First-principles data

scheelite-type ScVO4 in I41/a, -1.5% biaxial strain in the (001) plane by r2SCANh → cell volume per atom 10.2 Å3/atom; vs experimental value: unstrained ScVO4 (I41/amd): volume = 11.79 Å³/atom (296 K, diffraction)